Within DFT-PBEsol, the 4H-SiC(10$\bar{1}$0) surface (#186) (8.0 Å layer with hydrogen surface passivation) is found to have an EA of 2.37 eV.

A vanadium dopant on a niobium site in NbSi$_{2}$ (#151) (substituted fraction x = 1/9) was studied in DFT-PBE, where its mean density of states in a window of roughly ±0.4 eV centred on E$_{F}$ equals 0.344 states/eV per atom.

Within r2SCAN+D3(BJ), NaAlTe2 (Amm2) is found to have a mean density of states in a window of roughly ±0.4 eV centred on E$_{F}$ of 0.337 states/eV per atom.

Within HSE06@PBE, the double perovskite Cs$_{2}$AgInF$_{6}$(110) surface (#225) (6.4 Å thin film) is found to have a computed band gap of 4.46 eV.

An iodine dopant on a tellurium site (I$_{Te}$) (next to 1 Hf and 2 Ta) in HfTaTe$_{4}$ (#10) (with 25% iodine) was studied in DFT (LDA), where its mean density of states in a window of roughly ±0.4 eV centred on E$_{F}$ equals 0.592 states/eV per atom.

the TaIrSi$_{2}$(100) surface (#31) (8.3 Å thin film) was studied in MACE-MPA-0 (machine-learned potential), where its specific surface energy equals 1.42 J/m2.

Within rVV10, a 2D sheet of orthorhombic SnS (#62) (number of layers: 2) is found to have an average nearest-neighbor distance of 2.645 angstrom, a thickness d from the bottommost to the topmost atom of 8.674 angstrom and an average layer spacing d$_{avg}$ of 5.759 angstrom.

the W$_{3}$GeSi$_{5}$(100) surface (#42) (9.1 Å thin film) was studied in DFT-PBE (remark: doubtful: it includes the strain energy of another functional's geometry), where its specific surface energy equals 2.14 J/m2.

Within DFT-r2SCAN, gallium on a lattice site (Ga$_{C}$) in BC8 C (substituted fraction x = 1/32) is found to have a net spin magnetisation per cell of 1 μ_B and a maximum site-projected spin moment of 0.340 μ_B.

Sb substituting for W (site 2 of 2) in NbW2MoSe8 (Pmm2) (1 in 4) was studied in PBE+D3(BJ), where its ΔE$_{sub}$ equals 3.35 eV.

D023 ZrAl$_{3}$ was studied in SCAN, where its mean density of states in a window of roughly ±0.4 eV centred on E$_{F}$ equals 0.254 states/eV per atom.

Within DFT (LDA), LuInScAlO$_{6}$ (#146) (remark: doubtful: it includes the strain energy of another functional's geometry) is found to have a formation energy from the elements of -3.19 eV/atom.

Na$_{3}$Li$_{3}$Cl$_{4}$Br$_{2}$ (#12) was studied in DFT-PBEsol, where its average electron effective mass equals 0.38 m_0.

An iodine dopant on a sulfur site (I$_{S}$) (next to 1 Mo and 2 W) in TaWMo$_{2}$S$_{8}$ (#25) (substituted fraction x = 1/16) was studied in rVV10, where its mean density of states in a window of roughly ±0.4 eV centred on E$_{F}$ equals 0.282 states/eV per atom.

the rutile WO$_{2}$(100) surface (10.0 Å thin film) was studied in DFT-PBE, where its mean density of states in a window of roughly ±0.2 eV centred on E$_{F}$ equals 0.334 states/eV per atom.

Within HSE06@PBE, a 2D sheet of tetradymite-type Bi$_{2}$Se$_{2}$Te (number of layers: 1) is found to have a computed direct band gap of 1.908 eV. Experiment gives bulk Bi2Se2Te (alloy, R-3m) a band gap of 0.25 eV (ARPES at 10-80 K).

Within r2SCAN+D3(BJ), the CuP$_{2}$(110) surface (#14) (7.1 Å thin film) is found to have a vacuum work function of 4.68 eV.

Within optB88-vdW, TiMoN$_{2}$O$_{2}$ (#12) is found to have a computed direct band gap of 1.558 eV.

Within DFT-r2SCAN, a copper dopant on a gold site (Cu$_{Au}$) in PtAu (#187) (substituted fraction x = 1/18) is found to have a ΔE$_{sub}$ of -0.46 eV.

Within DFT-PBEsol, an arsenic dopant on a silicon site (As$_{Si}$) (site 9 of 9) in CSi$_{3}$ (#6) (substituted fraction x = 1/18) is found to have a ΔE$_{sub}$ of 1.31 eV.

The (001) surface of B20 RuGe (P213) (9.7 Å film) was studied in r2SCAN+rVV10, where its vacuum work function equals 4.67 eV.

the NbP(110) surface (#109) (10.6 Å thin film) was studied in PET-OMAD-S (machine-learned potential), where its specific surface energy equals 2.38 J/m2.

Pd substituting for Li in Li2CdMn3O8 (R-3m) (1 in 4) was studied in DFT-PBE (remark: doubtful), where its a equals 5.813 angstrom, its lattice parameter c equals 16.61 angstrom, its average bond length at the dopant site (3 nearest neighbors) equals 2.189 angstrom and its volume change per atom equals 0.893 %.

Fe$_{2}$Co$_{2}$PtNi (#38) was studied in MACE-MPA-0 (machine-learned potential), where its bulk modulus B$_{0}$ equals 184 GPa.